Compound	Space group	System	Method	Result	experiment
Co$_3$PdMn$_2$	P3m1	shear strain of +6.75% between the [0001] and [11$\bar{2}$0] directions	r2SCAN	D(E) averaged from about 0.2 eV below to about 0.2 eV above E$_F$ 0.882 states/eV per atom; near-E$_F$ spin polarization -24.24 %; maximum atom-resolved spin moment 2.267 μ_B	-
CaCu2S2	I4/mmm	-	AM05	cell volume per atom 16.1 A^3/atom	-
Pb$_2$ZrNbO$_6$	P4mm	-	MACE-MPA-0 (machine-learned potential)	frequency of the lowest Γ-point optical mode (negative values denote imaginary frequencies) 20.80 cm^-1	-
D022 TaAl$_3$	I4/mmm	-	MACE-MPA-0 (machine-learned potential)	C44 133.3 GPa; Poisson's ratio ν$_H$ in the Hill approximation 0.211; polycrystalline longitudinal sound velocity 6.649 km s⁻¹; polycrystalline transverse sound velocity 4.025 km s⁻¹; Debye temperature Θ$_D$ from the average sound velocity 533.6 K	-
GeSiC$_2$	P$\bar{6}$m2	-0.75% (0001) biaxial strain	r2SCAN+rVV10	energy relative to the unstrained structure 3.764 meV/atom; average of the two in-plane principal stresses (tension taken as positive) -5.274 GPa	-
γ-TaNO	-	+0.8% [001] uniaxial strain	PBEsol	cell volume per atom 13.5 A^3/atom	unstrained TaNO (C2/m): volume = 13.51 Å³/atom (diffraction)
vacancy-ordered double perovskite Rb2TeCl6	Fm-3m	-2.4% biaxial strain in the (001) plane	AM05	conduction-band effective mass 0.61 m_0	-
Ca$_3$NCl$_3$	Pm$\bar{3}$m	at 0.5 GPa	PBEsol	computed lowest direct band-gap energy E$_{dir}$ 1.366 eV	-